DFT results

CoIr4Ga3 (I4/mmm) by DFT-r2SCAN → V/N 13.6 Å3/atom
ZrGe (zirconium monogermanide) (Cmcm) by DFT-r2SCAN → V/N 18.8 Å3/atom
Sc4Rh2CuAu (R-3m) by DFT-r2SCAN → V/N 17.4 Å3/atom
Ag8TeCl6 (R-3) by DFT-r2SCAN → V/N 22.9 Å3/atom
YRh2Zn2 (P4/mbm) by DFT-r2SCAN → V/N 16.0 Å3/atom
Ba3YIr2O9 (P-3m1) by DFT-r2SCAN → V/N 14.0 Å3/atom; vs observed: Ba3YIr2O9 (P63/mmc): volume 14.62 Å³/atom (diffraction)
FePdAl2 (P4/mmm) by DFT-r2SCAN → V/N 13.0 Å3/atom
BaLa2MgO5 (Immm) by DFT-r2SCAN → V/N 15.6 Å3/atom
NbZnGaAl (I-4m2) by DFT-r2SCAN → V/N 15.7 Å3/atom
RaReF6 (R-3m) by DFT-r2SCAN → V/N 15.7 Å3/atom
BaAu2BiAs (P21/m) by r2SCAN+rVV10 → V/N 25.6 Å3/atom
Zr2Fe2RhIrAl2 (P-4m2) by DFT-r2SCAN → V/N 14.7 Å3/atom
Ba2Ag7Zn2 (C2/m) by DFT-r2SCAN → V/N 24.0 Å3/atom
Li3Sm2DyS6 (C2/m) by DFT-r2SCAN → V/N 21.1 Å3/atom
La3GdCu2O8 (P4mm) by r2SCAN+U → V/N 14.0 Å3/atom
CeV3(BO3)4 (R32) by r2SCAN+U → V/N 10.3 Å3/atom
Pd2ZrSn (Fm-3m) by DFT-r2SCAN → V/N 17.9 Å3/atom
AgMgIn2Te4 (Fmm2) by r2SCAN+rVV10 → V/N 34.1 Å3/atom
C5H8NO4Tl (P21) by r2SCAN+rVV10 → V/N 9.6 Å3/atom
FrCuNpTe3 (Cmcm) by r2SCAN+rVV10 → V/N 35.4 Å3/atom
Zr2Pd2Ga3 (C2/m) by DFT-r2SCAN → V/N 17.1 Å3/atom
Mg4NiPt15 (P4/mmm) by DFT-r2SCAN → V/N 15.0 Å3/atom
LaPdBi2 (P4/nmm) by r2SCAN+rVV10 → V/N 27.1 Å3/atom
Sr2Pd3GaSb4 (P-4m2) by DFT-r2SCAN → V/N 24.1 Å3/atom
Mn2Fe4Al2C (P4/mmm) by DFT-r2SCAN → V/N 11.9 Å3/atom
Hf2PtZn (Amm2) by DFT-r2SCAN → V/N 18.4 Å3/atom
Ti4Nb4Pt (Fmmm) by DFT-r2SCAN → V/N 17.2 Å3/atom
Zr2AlSi (Pmmn) by DFT-r2SCAN → V/N 18.8 Å3/atom
Ce4O4I3Cl (P4mm) by r2SCAN+rVV10 → V/N 23.8 Å3/atom
BiSnIrO6 (P-31c) by DFT-r2SCAN → V/N 13.3 Å3/atom
Ti3TaTe8 (R-3m) by r2SCAN+rVV10 → V/N 28.1 Å3/atom
Ti6TaIn5 (Cmmm) by DFT-r2SCAN → V/N 19.0 Å3/atom